DFT results

compound & symmetry & system & experimental value & method & result \\
\hline
Si$_{13}$As$_{9}$ & P2/m & - & - & HSE06 hybrid DFT & computed min. direct gap 1.49 eV \\
Ti$_{2}$GeO$_{6}$ & P4$_{2}$/mnm & - & - & r2SCAN+U & K$_{0}$ 238 GPa \\
W5Si3 & I4/mcm & - & density = 14.4 g/cm³ (298 K) & r2SCAN meta-GGA & D$_{calc}$ 14.58 g/cm^3; energy relative to competing phases 20 meV/atom; cohesive energy per atom 6.89 eV/atom; total density of states (TDOS) at E$_{F}$ 0.46 per eV per atom \\
PbVO$_{3}$ & Pnma & - & - & r2SCAN+U & magnetic moment 0.20 μB per atom \\
YRhSn & P$\bar{6}$2m & - & - & r2SCAN, from the optical spectrum & plasma frequency of the Drude term 3.32 eV \\
YAl3O6 & C2/m & - & - & r2SCAN meta-GGA & shear modulus 104 GPa; E 257 GPa \\
SrHf2O2N2 & R-3m & - & - & rev-vdW-DF2 & computed min. direct gap 2.13 eV \\
NiW$_{2}$O$_{6}$ & P4$_{2}$/mnm & - & - & r2SCAN+U & largest local moment 1.67 Bohr magnetons; saturation magnetisation μ_0M_s 0.00 T; min(E$_{non}$-FM) − E$_{FM}$ -41 meV per magnetic atom \\
Ti$_{2}$TaN$_{3}$ & P6$_{3}$/mmc & - & - & r2SCAN meta-GGA & second-largest principal plasma energy ħω_p as a fraction of the largest 1; solar-weighted absorptance of a planar surface 37 %; luminous transmittance in daylight (10 nm film) 42 %; plasmonic figure of merit −ε′/ε″ at 633 nm 0.99; reflectivity at 633 nm 70 %; reflectance difference between polarizations at 633 nm 13 points \\
MgTiN$_{2}$ & I$\bar{4}$2d & - & - & r2SCAN meta-GGA & formation energy -1.44 eV/atom \\
NiV$_{2}$O$_{6}$ & P2$_{1}$/c & - & NiV2O6 (P-1): volume = 10.88 Å³/atom (diffraction) & r2SCANh & average volume per atom 10.1 A^3/atom \\
MgVO$_{2}$ & R$\bar{3}$m & - & - & r2SCAN+U & largest local moment 2.16 Bohr magnetons; saturation magnetisation μ_0M_s 0.00 T; min(E$_{non}$-FM) − E$_{FM}$ -302 meV per magnetic atom \\
CdZn$_{2}$Sb$_{3}$ & P2$_{1}$/c & - & - & r2SCAN meta-GGA & average volume per atom 27.3 A^3/atom \\
SrCa$_{2}$LaIr & P4/mmm & - & - & r2SCAN meta-GGA & D$_{calc}$ 4.25 g/cm^3; energy relative to competing phases 21 meV/atom; cohesive energy per atom 3.73 eV/atom; total density of states (TDOS) at E$_{F}$ 0.54 per eV per atom \\
ordered GeSe$_{0.75}$S$_{0.25}$ & R3m & - & - & r2SCAN meta-GGA & D$_{calc}$ 5.00 g/cm^3; energy relative to competing phases 87 meV/atom; cohesive energy per atom 3.42 eV/atom \\
ScMo(BO$_{3}$)$_{2}$ & R$\bar{3}$ & - & - & r2SCAN+U & K$_{0}$ 184 GPa \\
CaCoRhO4 & Pnma & - & - & HSE06 hybrid DFT & computed min. direct gap 2.73 eV; bandgap calculated with spin–orbit coupling (SOC) 2.74 eV \\
Hf$_{2}$As$_{3}$ & P4/nmm & - & - & r2SCAN+rVV10 & K$_{0}$ 91 GPa \\
MgS & P63/mmc & - & MgS (Fm-3m): bulk modulus = 78.9 GPa (powder, high-pressure equation of state) & r2SCAN meta-GGA & K$_{0}$ 65 GPa \\
Th$_{3}$N$_{4}$ & I$\bar{4}$3d & - & - & HSE06 hybrid DFT & electron complexity factor (HSE06) 2; minimum eigenvalue of the electron effective mass tensor at the HSE06 level 0.63 m0; maximum eigenvalue of the electron effective mass tensor at the HSE06 level 0.63 m0; smallest HSE06-calculated vertical energy difference between the electron band and the next band near the CB edge 0.00 eV; assured electron complexity factor (HSE06) 2; assured HSE06 electron DOS effective mass 0.99 m0 \\
SiC & Pnma & (021) surface & SiC (phase not stated): mean surface energy = 2.8 J/m² (ceramic) & r2SCAN meta-GGA & surface energy per unit area 2.63 J/m^2 \\
NiPtS$_{2}$Br$_{2}$ & P$\bar{3}$m1 & - & - & r2SCAN+rVV10 & K$_{0}$ 39 GPa \\
Cs-Al-Bi compound Cs3AlBi2 & Immm, #71 & - & - & r2SCAN+rVV10 & formation energy -0.47 eV/atom \\
Ca$_{2}$ReC$_{2}$ & Pnma & - & - & r2SCAN meta-GGA & bulk resistivity at room temperature 50.1 μΩ cm \\
Ca$_{3}$Pd & Pnma & - & - & r2SCAN meta-GGA & L* 86; b* component in CIE L*a*b* color space 14; second-largest principal plasma energy ħω_p as a fraction of the largest 0.96; solar-weighted absorptance of a planar surface 32 %; plasmonic figure of merit −ε′/ε″ at 633 nm 1.34; reflectivity at 633 nm 71 % \\
BiMnAuO$_{5}$ & Pbam & temperature: 300 & - & Boltzmann equation in r2SCAN+U & average frequency-normalised phonon broadening at 300 K from r2SCAN+U Boltzmann transport calculations 1.50 %; relative contribution of phonon coherences to the lattice thermal conductivity at 300 K (BTE, r2SCAN+U) 7.16 % \\
MgCu$_{2}$Si$_{2}$ (112) surface & I4/mmm & - & - & DFT (PBEsol) & surface energy per unit area 1.14 J/m^2 \\
Bi$_{3}$ZnGe$_{3}$As$_{5}$O$_{24}$ & P3 & - & - & HSE06 hybrid DFT & computed energy band gap 3.73 eV \\
Pt2SiS6 & P-31m & - & - & r2SCAN+rVV10 & formation energy -0.57 eV/atom \\
Se$_{8}$S (130) surface & C2 & - & - & r2SCAN+rVV10 & surface energy per unit area 0.18 J/m^2 \\
ReRuP (210) surface & Pnma & - & - & r2SCAN meta-GGA & electron work function 4.69 eV \\
pyrite-type ZnSe$_{2}$ & - & - & - & r2SCAN+rVV10 & shear modulus 33 GPa; E 86 GPa \\